DFT results

formula, space group, case, theory, remark, computed band gap [eV], observed
Ag3In2, C2/m, -, hybrid DFT (HSE06), -, 0.00, -
SrLa2Nb2O9, I4/mmm, -, LAK, -, 2.21, -
tetragonal Au1 In1 Ni2, P4/mmm, +1.5% biaxial strain in the (100) plane, DFT (r2SCAN), -, 0.00, -
rhombohedral RbIBr2 (rubidium dibromoiodide), R-3m, -1.2% uniaxial strain along [0001], r²SCANh+SOC, -, 2.75, -
orthorhombic Ge1 O1 Pt1, Pca21, -, hybrid DFT (HSE06), -, 1.84, -
orthorhombic Pb1 Se2 Te1 Zn2, Immm, -, DFT (r2SCAN), -, 0.00, -
rhombohedral Ge5 Pb3, R3m, -, WC, -, 0.00, -
rhombohedral Hf1 O6 Pb1 Sr2, R3, -, HLE17, -, 2.65, -
tetragonal CO2 (carbon dioxide), P42/mnm, at 2 GPa, DD-RSH-CAM, -, 12.04, -
rhombohedral Li1 Ru1 S3, R-3, -, hybrid DFT (HSE06), -, 0.00, -
orthorhombic Au6 Bi3 Sb1 Sn2, Amm2, "+1.6% uniaxial strain along [001], other dimensions held", DFT (r2SCAN), -, 0.00, -
Ta2Pt2SiGe, Pm, -, hybrid DFT (HSE06), -, 0.00, -
delafossite silver indium oxide, R-3m, -, hybrid DFT (HSE06), -, 1.62, "band gap 2.1 eV (3-layer polytype, powder, diffuse reflectance)"
hexagonal Xe (xenon), P63/mmc, -2.4% biaxial strain in the (0001) plane, r²SCAN+D3(BJ), -, 6.92, "Xe (solid): band gap 9.3 eV (solid, at zero pressure)"
CuAgP2O4, P1, on the lattice of CuAgAs2O4, DFT (r2SCAN), -, 2.98, -
InTa3Bi5, P6/mmm, -1% biaxial strain in the (10-10) plane, rev-vdW-DF2, -, 0.00, -
Hg3GeO4, P1, -, HLE17, -, 2.17, -
Ti3Pd2Ni2P4, Pm, -, hybrid DFT (HSE06), -, 0.00, -
triclinic C12H24N2S2, P-1, -, rVV10, -, 1.79, -
orthorhombic Co1 Ni1, Pnma, -, hybrid DFT (HSE06), doubtful: the cell isn't fully relaxed, 0.00, -
cubic Laves phase ScNi2, -, -1% uniaxial strain along [001], DFT (LDA), -, 0.00, -
orthorhombic Ba1 F10 Ga2 Sr1, Imm2, -, DFT-PBEsol, -, 4.95, -
cubic Rh7 Zn1, Fm-3m, -, r²SCAN+D3(BJ)-ATM+SOC, -, 0.00, -
rhombohedral Sb2 Sn1 Te4, R-3m, +0.75% uniaxial strain along [1-100], evGW0@r²SCAN, doubtful, 0.39, -